DFT results

TaW3 [Fm-3m, cubic] was studied in PET-OMAD-S (machine-learned potential), where its enthalpy of formation equals -0.07 eV/atom. AgPtB [P-6m2] (2 + 2 superlattice) was studied in PET-OMat-S (machine-learned potential), where its Debye temperature from elastic constants equals 210.6 K. Within r2SCAN, a sheet of Pb2Bi2S5 is found to have an electron affinity χ of 5.13 eV. Within r2SCAN, Hf2TaNbCr8 [P-4m2] (1 + 1 superlattice) is found to have an enthalpy of formation of 0.08 eV/atom. TaCoMo [P-4m2, tetragonal] ((2,2) superlattice) was studied in PBEsol, where its ρ equals 12.83 g/cm3, its average nearest-neighbor distance equals 2.561 angstrom, its a-axis lattice constant equals 4.963 angstrom, its c equals 7.057 angstrom, its average distance between Mo and its 6 nearest neighbours equals 2.523 angstrom and its average distance between Co and its 6 nearest neighbours equals 2.451 angstrom. Within SCAN+rVV10, Ir4GaSn2Pb [P-6m2, hexagonal] ((1,1) superlattice) is found to have an enthalpy of formation of -0.07 eV/atom. Within HSE06, B2AsP [P-4m2] (3 + 3 superlattice) is found to have a strong optical absorption onset E_onset at 10 μm⁻¹ of 4.278 eV, a reflectance R at λ = 589 nm of 24.31 %, a refractive index at a wavelength of 589 nm of 2.945, an Im(ñ) at 589 nm of 0.001, a refractive index at a wavelength of 193 nm of 4.812 and an Im(ñ) at 193 nm of 1.877. Pt5Pb [Cmmm, orthorhombic] was studied in HSE06 (remark: doubtful: it includes the strain energy of another functional's geometry), where its enthalpy of formation equals -0.12 eV/atom. Rh4Co2Al3Pt3 [Cmmm, orthorhombic] ((1,1) superlattice) was studied in TASK, where its magnetization M equals 0.45 Bohr magnetons per atom. Within LAK, Cr2Ru5Rh5 [Pmmm, orthorhombic] ((1,1) superlattice) (remark: doubtful: it includes the strain energy of another functional's geometry) is found to have an enthalpy of formation of 0.19 eV/atom. MoPt2-type VPt2 [Immm] was studied in r2SCAN, where its mean atomic volume equals 14.4 Å^3/atom. In experiments on it, the volume is 14.39 Å³/atom (diffraction). Within HSE06, MnFeCo2Si2 [Pmc2_1, orthorhombic] ((1,1) superlattice) is found to have a magnetization M of 1.22 Bohr magnetons per atom.